First-principles data

Compound  Space group  System  Method  Remark  Result  measured
monoclinic ordered Ga₀.₆Al₀.₄P  Cm, #8  ε_[100] = -2%, uniaxial  GFN1-xTB (tight binding)  -  energy relative to the unstrained cell 3.275 meV/atom; uniaxial stress, positive in tension -2.400 GPa  -
1T-NiTe2  P-3m1  -  rev-vdW-DF2  -  volume 22.6 Å³ per atom  volume 22.94 Å³/atom (diffraction)
tetragonal ordered Ba₀.₅Ca₀.₅TiO₃  P4/mmm, #123  (001) in-plane biaxial strain of -1.5%  PBEsol  -  mean in-plane stress, positive in tension -6.211 GPa  -
rhombohedral Li₉P₂N  R3̄m, #166  -  GW (G0W0 from PBEsol)  -  calculated band gap 1.79 eV  -
PtS2  P63mc  -  LDA  -  bulk modulus 64 GPa  -
CdSnS3  R3m  +3% uniaxial strain along [1-100]  PBE+D3(BJ)  -  density of states within about 0.2 eV of the Fermi level 0.216 states/eV per atom; energy relative to the unstrained cell 2.492 meV/atom; uniaxial stress, positive in tension 1.415 GPa  -
Ga2Al2SbAs3  Amm2  -0.75% uniaxial strain along [010]  HSE06  -  calculated smallest direct gap 1.148 eV  -
trigonal MoRuN₂  P3m1, #156  external pressure of 10 GPa  r2SCAN  -  lattice constant a 2.861 Å; lattice constant c 11.11 Å; density 9.495 g/cm³; mean distance to the nearest neighbour 2.067 Å  -
fcc cobalt monohydride  -  -  MACE-MPA-0 (machine-learned potential)  -  energy of formation -0.04 eV per atom  -
hexagonal NbW₃Se₈  P6̄m2, #187  -  LDA  doubtful: it includes the strain energy of another functional's geometry  energy of formation -0.65 eV per atom  -
YScSi2O7  C2  -2% biaxial strain in the (001) plane  PBE  -  lattice constant a 6.615 Å; lattice constant b 8.600 Å; lattice constant c 4.823 Å; density 3.727 g/cm³; mean distance to the nearest neighbour 1.733 Å; shortest distance from Si to its first shell of neighbours 1.634 Å  -
trigonal MoSi₃C₄  P3m1, #156  -  MACE-MPA-0 (machine-learned potential)  -  elastic constant C44 76.78 GPa; Poisson's ratio (Hill average) 0.268; longitudinal speed of sound in a polycrystal 8.695 km/s; transverse speed of sound in a polycrystal 4.897 km/s; elastic Debye temperature 728.1 K  -
tetragonal ordered Ge₀.₅Si₀.₅C  P4̄m2, #115  -  GW (G0W0 from LDA)  -  calculated band gap 2.39 eV  -
V2WTa  Fm-3m  -  PET-OMat-S (machine-learned potential)  without LO-TO splitting  top optical phonon 246 cm⁻¹  -
orthorhombic ordered PbHf₀.₅Zr₀.₅O₃  Pmm2, #25  cell parameters taken from Pb₂HfTiO₆  HSE06  -  calculated smallest direct gap 3.780 eV  -
monoclinic In₅GaAs₆  Pm, #6  (010) in-plane biaxial strain of -0.75%  PBE  -  lattice constant a 7.430 Å; lattice constant b 4.344 Å; lattice constant c 10.50 Å; density 5.355 g/cm³; mean distance to the nearest neighbour 2.606 Å; shortest distance from Ga to its first shell of neighbours 2.501 Å  -
trigonal TaSi₇C₈  P3m1, #156  -  PET-OMat-S (machine-learned potential)  -  shear modulus (Hill average) 116.3 GPa; Young's modulus (Hill average) 293.2 GPa; elastic constant C11 430.3 GPa; elastic constant C12 95.71 GPa; elastic constant C13 76.48 GPa; elastic constant C33 476.1 GPa  -
LaAlGe  I41md  -  optB88-vdW  doubtful  density of states within about 0.2 eV of the Fermi level 0.256 states/eV per atom  -
gallium telluride (GaTe)  -  2D slab, isotropic in-plane strain of +0.75%  HSE06  -  electron affinity 3.48 eV  -
monoclinic HfPtS₄  P2/m, #10  ε_[001] = -1.6%, uniaxial  rev-vdW-DF2  -  hole mass (harmonic mean over directions) 0.542 m_e  -
cubic PtPd  Fd3̄m, #227  -  r2SCAN  doubtful  density of states within about 0.4 eV of the Fermi level 1.529 states/eV per atom  -
Mn4FeNiB4  C2/m  -  SevenNet-l3i5 (machine-learned potential)  -  shear modulus (Hill average) 81.06 GPa; Young's modulus (Hill average) 212.9 GPa; Poisson's ratio (Hill average) 0.313; longitudinal speed of sound in a polycrystal 6.532 km/s; transverse speed of sound in a polycrystal 3.408 km/s; elastic Debye temperature 546.1 K  -
hexagonal LuCdGe  P6₃mc, #186  -  PET-MAD-S 1.6 (machine-learned potential)  without LO-TO splitting  top optical phonon 181 cm⁻¹  -
rhombohedral ZrSn₃S₈  R3̄m, #166  -  r2SCAN  -  lowest optical phonon at the zone centre (negative if imaginary) 25.61 cm⁻¹  -